Calculated properties

DFT-PBE predicts that Au5Bi (R32) (-0.8% uniaxial strain along [1-100]) has a mean transverse strain of 0.404 %.

SevenNet-l3i5 (machine-learned potential) predicts that LuCsCl₄ (R-3m, no. 166) has a bulk modulus of 22 GPa.

LAK predicts that super-tetragonal FeBiO₃ (remark: not the ground state) has a largest spin moment on one atom of 4.097 μB. In experiments on FeBiO3 (R3c), the ordered moment is 3.9 μB (for Fe, give or take 0.2, including the spin that spreads onto neighbouring oxygen, at 5 K, by inelastic neutron scattering, on a single crystal).

GFN1-xTB (tight binding) gives Bi₆Te₅Se (P3m1, no. 156) (remark: without LO-TO splitting) a highest zone-center phonon of 205 cm⁻¹.